Computed values

* MgZnO2 [P3m1], +3% biaxial strain in the (11-20) plane, other dimensions held: DFT-PBEsol (remark: without LO-TO splitting) ω_max(Γ) 494 cm-1
* TiSiC2 [P3m1], on the lattice of HfSiC2: DFT-PBEsol (remark: without LO-TO splitting) ω_max(Γ) 699 cm-1
* TlMn2V [Fm-3m, no. 225]: MACE-MPA-0 (machine-learned potential) (remark: without LO-TO splitting) ω_max(Γ) 191 cm-1
* indium monophosphide: DFT (LDA) (remark: without LO-TO splitting) ω_max(Γ) 307 cm-1; vs experiment: highest zone-centre phonon = 302 cm⁻¹ (zinc blende, confocal micro-Raman)
* GaAlPSb [P3m1]: PET-MAD-S 1.6 (machine-learned potential) (remark: without LO-TO splitting) ω_max(Γ) 413 cm-1
* Si3Ge2Sn [P3m1, no. 156], (0001) plane strained biaxially by +1.2%: GFN1-xTB (tight binding) (remark: without LO-TO splitting) ω_max(Γ) 397 cm-1
* cobalt(II) aluminate [Fd-3m, no. 227]: rigid-ion Morse (force field) (remark: without LO-TO splitting) ω_max(Γ) 935 cm-1; vs experiment: highest zone-centre phonon = 751 cm⁻¹ (powder, Raman)
* MgZn4O5 [I-4m2]: SevenNet-0 (machine-learned potential) (remark: without LO-TO splitting) ω_max(Γ) 590 cm-1